Simulation summary

formula  space group  system  lab value  functional  remark  result
trigonal ordered W0.375Mo0.625N  P3m1  +3% biaxial strain parallel to (0001)  -  PBEsol  doubtful: the average over energy may be far from the value at the Fermi level itself, and can even change the other way  density of states within about 0.4 eV of the Fermi energy 0.387 states/eV per atom
Sc2AlN3  P-3m1  +2% uniaxial strain along [11-20], other dimensions held  -  PBEsol  doubtful: the gap is so narrow that the bands may be inverted  average electron effective mass 0.30 mₑ
rhombohedral K4CrPtF12  R-3m  -  -  r2SCAN  -  net magnetization 0.11 μB per atom
trigonal BiSbTe3  P3m1  0.5 GPa  -  PBEsol+D3  -  V/N 32.0 A^3/atom
rhombohedral Ti3CN  R-3  at the lattice parameters of Zr3CN  -  PBE  -  density of states within about 0.2 eV of the Fermi energy 0.850 states/eV per atom
orthorhombic anhydrous cadmium sulfate (CdSO4)  Cmcm  -  CdSO4 (Pmn21): formation enthalpy = -933.4 kJ/mol (single crystal, 298 K)  PBE  -  heat of formation -1.25 eV/atom
monoclinic Pt3NiSi4  Pm  -0.5% biaxial strain parallel to (001)  -  PBE  -  longest Ni bond length in the first coordination shell 2.881 angstrom; (001) out-of-plane strain 0.510 %
BiSb3SeTe5  R3m  -  -  PBE+D3  doubtful: it includes the strain energy of another functional's geometry  heat of formation -0.17 eV/atom
cubic PbCaZrNbO6  F-43m  -  -  SevenNet-l3i5 (machine-learned potential)  -  heat of formation -2.50 eV/atom
orthorhombic SrPbHf2O6  Pmm2  -  -  GW (G0W0@PBEsol)  -  calculated VBM–CBM gap 4.17 eV
hexagonal Zr6AlSiC4  P-6m2  -  -  PBE  -  V/N 15.6 A^3/atom
cadmium dibromide (CdBr2)  -  2D slab, at the lattice parameters of HgBr2  -  PBEsol  -  calculated VBM–CBM gap 3.12 eV
Ga3Al3N4As2  Pmm2  +2% uniaxial strain along [010], other dimensions held  -  PET-MAD-S 1.6 (machine-learned potential)  -  E(ε) − E(0) 3.649 meV per atom; uniaxial stress (tension positive) 4.125 GPa
δ-MoN  P63mc  +2.4% biaxial strain in the (0001) plane, other dimensions held  unstrained MoN (hexagonal, ordered, P63mc): band gap = 0 eV (a metal, no gap)  r2SCAN  -  calculated VBM–CBM gap 0.00 eV
orthorhombic OsSnO  Pmn2_1  +2.4% biaxial strain parallel to (001)  -  PBEsol  -  a-axis lattice constant 2.964 angstrom; b lattice parameter 5.260 angstrom; c-axis lattice parameter 5.994 angstrom; theoretical density 11.55 g/cc; ⟨d_NN⟩ 2.144 angstrom; minimum distance from O to its nearest neighbors 2.084 angstrom
monoclinic ordered Sn1.5Ge3.5C  Cm  -  -  r2SCAN  doubtful  density of states within about 0.4 eV of the Fermi energy 0.123 states/eV per atom
tetragonal ordered Zr0.5Ti0.5O2  P-4m2  10 GPa  -  rSCAN  doubtful  directionally averaged hole effective mass (harmonic mean) 1.164 mₑ
hexagonal ordered CrP0.5As0.5  P-6m2  -  -  PBE  -  net magnetization 1.10 μB per atom
cubic Ho6Mn6CoAl16  Fm-3m  -  -  PBE  -  V/N 17.2 A^3/atom
hexagonal ordered W0.5Mo0.5N  P6_3/mmc  -  -  PET-OMat-S (machine-learned potential)  -  K_0 369 GPa
rhombohedral ordered Mg0.5Zn0.5Se  R3m  -  -  AM05  -  calculated VBM–CBM gap 1.62 eV
tetragonal CuIn  P4/mmm  initial space group Cmmm  -  PBE+D3(BJ)  doubtful  average electron speed at the Fermi level 10.64 10⁵ m/s
HgClI  P-4m2  +4.5% shear strain between [100] and [001]  -  PBE+D3(BJ)  -  E(ε) − E(0) 0.680 meV per atom; σ_shear 0.180 GPa
WMoO6  -  sheet, +2% biaxial strain in its plane  -  r2SCAN  -  ⟨d_NN⟩ 1.779 angstrom; thickness d from the bottommost to the topmost atom 6.217 angstrom; minimum distance from Mo to its nearest neighbors 1.669 angstrom; longest Mo bond length in the first coordination shell 2.170 angstrom
brunogeierite (GeFe2O4)  -  6 GPa  GeFe2O4 (Fd-3m) at ambient pressure: volume = 10.63 Å³/atom (diffraction)  MACE-MPA-0 (machine-learned potential)  -  V/N 10.9 A^3/atom
orthorhombic Zr2GeSiO8  Pmmm  -  -  PBEsol  -  V/N 10.9 A^3/atom
rhombohedral ordered Sc0.5Ga0.5N  R-3m  at the lattice parameters of ScInN2  -  r2SCAN  -  calculated direct band gap 2.024 eV
tetragonal ZnCu  P4mm  -  ZnCu (Pm-3m): band gap = 0 eV (metallic, no gap)  PBEsol  -  calculated VBM–CBM gap 0.00 eV
SnSiO4  P2  -4.5% uniaxial strain along [010]  -  LAK  -  average electron effective mass 0.45 mₑ
2H-WSSe  -  under biaxial strain of +2% in the (0001) plane, other dimensions fixed  -  GFN1-xTB (tight binding)  -  directionally averaged hole effective mass (harmonic mean) 0.646 mₑ; E(ε) − E(0) 9.611 meV per atom; avg. in-plane stress (+ = tension) 4.147 GPa
rhombohedral Sc2Pt8GaSb  R3m  -  -  r2SCAN  -  density of states within about 0.4 eV of the Fermi energy 0.420 states/eV per atom
rock salt columbium carbide  Fm-3m  -0.8% biaxial strain parallel to (001)  unstrained NbC (Fm-3m): volume = 11.16 Å³/atom (diffraction)  LDA  -  V/N 10.7 A^3/atom